Computed values

Within HSEsol, a two-dimensional structure of BiSbSe3 is found to have a calculated band gap Eg of 1.1 eV.

ordered In0.75Al0.25Bi (space group P3m1) was studied in MACE-MPA-0+D3(BJ) (machine-learned potential), where its compression modulus equals 39 GPa.

Within SevenNet-0 (machine-learned potential), MgSiN2 (space group P3m1) (under 3 GPa pressure) is found to have a mean atomic volume of 11 Å3/atom.

Within DFT (PBE), Ca2RuTaO6 (space group I4/m) is found to have an electronic density of states near the Fermi level (within about 0.2 eV) of 0.396 states/eV per atom, a spin polarisation in the vicinity of the Fermi level of -93.45 % and a maximum local spin moment of 0.583 μ_B.

Within DFT (PBE), MnFe3 (space group C2/m) (-1% biaxial strain in the (001) plane) (remark: doubtful) is found to have a longest center-to-vertex distance in the Fe coordination polyhedron of 2.516 angstrom and a strain perpendicular to the (001) plane of 0.476 %.

Within DFT (PBE), ordered CdS0.5Se0.5 (space group C2/m) (-0.75% isotropic strain within the (100) plane) is found to have a cell parameter a of 13.26 angstrom, a lattice constant b of 3.936 angstrom, a unit-cell edge length c of 6.878 angstrom, a mass density of 6.320 g/cm³, a nearest-neighbor distance averaged over all atoms of 2.687 angstrom and a smallest first-neighbour distance of cadmium of 2.678 angstrom.

SbNbAs2Br2 (space group P-6m2) (at the lattice parameters of SbNbAs2Cl2) was studied in PBE+D3(BJ), where its electronic density of states near the Fermi level (within about 0.2 eV) equals 0.533 states/eV per atom.

Within DFT (PBEsol), Te2P2O9 (space group Cc) (uniaxial strain ∥ [100]: +0.5%) is found to have a directionally averaged hole effective mass (harmonic mean) of 2.429 mₑ, a strain-induced change in total energy of 0.091 meV atom⁻¹ and a longitudinal stress in uniaxial tension (+) or compression (−) of 0.578 GPa.

Within WC, a two-dimensional structure of WSeTe (-1% equibiaxial in-plane strain) is found to have a directionally averaged hole effective mass (harmonic mean) of 0.580 mₑ.

TaMnFe (space group Amm2) was studied in PET-OMat-S (machine-learned potential) (remark: without LO-TO splitting), where its highest phonon wavenumber at q = 0 (without LO–TO splitting) equals 331 cm^-1.

In the lab, Fe3Si (Fm-3m) shows a formation enthalpy of -94.1 kJ/mol, or -0.244 eV/atom (298 K). Within optB86b-vdW, Fe3Si (space group P63/mmc) (remark: doubtful: it includes the strain energy of another functional's geometry) is found to have an E_f of -0.3 eV per atom.

As measured, In0.25Ga0.75N (alloy, wurtzite, P63mc) has a band gap of 2.71 eV (film, spectroscopic ellipsometry). Within HSE06@PBE, InGa3N4 (space group Amm2) (-1.5% biaxial strain in the (010) plane) is found to have a calculated smallest direct gap of 1.794 eV.

Within DFT-LDA, ScGaN2 (space group P-4m2) is found to have an E_f of -1.5 eV per atom.

Within PET-OMat-S (machine-learned potential), ordered Sn0.2Si0.8 (space group Imma) is found to have a mean atomic volume of 23 Å3/atom.

Within PW91, rutile TaO2 is found to have an electronic density of states near the Fermi level (within about 0.2 eV) of 0.395 states/eV per atom.

Within DFT (PBE), a sheet of Sn3PbS2Se2 (+0.75% biaxial strain in its plane) (remark: doubtful) is found to have a conduction band minimum below the vacuum level of 3.3 eV.